Calculated properties

| formula | symmetry | system | theory | result | experiment |
|---|---|---|---|---|---|
| ScGa3O6 | #146 | - | DFT (PBE) | hole mass (harmonic mean over directions) 1.937 m_e | - |
| Ta3Ti2C5 | #12 | uniaxial strain ε = +1.5% along [010] | DFT (r2SCAN) | longest distance from Ta to its first shell of neighbours 2.245 Å; mean transverse strain -0.221 % | - |
| V5B2Si T2 phase | - | ε_biax = -1% in the (001) plane | DFT (PBEsol) | volume 10.8 Å³ per atom | unstrained V5B2Si (I4/mcm): volume 11.38 Å³/atom (diffraction) |
| wurtzite zinc oxide | - | - | PBE+D3(BJ) | shear modulus (Hill average) 38.28 GPa; Young's modulus (Hill average) 105.1 GPa; elastic constant C11 191.8 GPa; elastic constant C12 117.9 GPa; elastic constant C13 103.8 GPa | shear modulus 44.2 GPa, Young's modulus 120 GPa (303 K), C11 209.7 GPa (single crystal), C12 121.1 GPa (zincite, single crystal, 298 K), C13 104 GPa (zincite, single crystal, 298 K) |